First-principles data

MgHg₂TeSSe (P2₁)
functional: PBEsol
compression modulus: 48 GPa

MgCdZn2Se2S2 (C2), -2.25% biaxial strain in the (001) plane
functional: HSE06
calculated lowest direct band-gap energy E_dir: 2.745 eV
strain energy: 6.417 meV atom⁻¹
average in-plane normal stress (+ tensile, − compressive): -1.950 GPa

NaAg₂BiBr₆ (R3)
functional: LDA
effective mass of electrons: 0.68 mₑ

ScCo (Pm-3m)
functional: HSE06
ΔEf: -0.48 eV per atom

LaScP (I4/mmm)
functional: r2SCAN-L
remark: doubtful: the cell isn't fully relaxed
ΔEf: -1.12 eV per atom

RbFeF₆ (R3̄m)
functional: B3LYP
remark: without LO-TO splitting
top zone-centre optical mode: 667 1/cm

Sr₂CuO₂Cl (R3̄m)
functional: optB88-vdW
average volume per atom: 21.2 Å3/atom
experiment: Sr2CuO2Cl (P3121): volume 21.34 Å³/atom (diffraction)

BeZnGe2Bi4 (I-4)
functional: PET-OMat-S (machine-learned potential)
remark: without LO-TO splitting
top zone-centre optical mode: 414 1/cm

NaLi₂BiI₆ (R3)
functional: r2SCAN
remark: doubtful
effective mass of electrons: 2.35 mₑ

Al₃B₂P₃Sb₂ (R3m)
functional: r2SCAN+SOC
remark: doubtful: it includes the strain energy of another functional's geometry
ΔEf: -0.11 eV per atom

LaNi₂Ga (R3̄m)
functional: r2SCAN
ΔEf: -0.51 eV per atom

AuZn₂Ga (R3m)
functional: PBEsol
density of states within about 0.2 eV of the Fermi energy: 0.297 states/eV per atom
second-order elastic constant C11: 106.7 GPa
second-order elastic constant C12: 103.4 GPa
second-order elastic constant C13: 62.75 GPa
second-order elastic constant C33: 114.3 GPa
second-order elastic constant C44: 6.69 GPa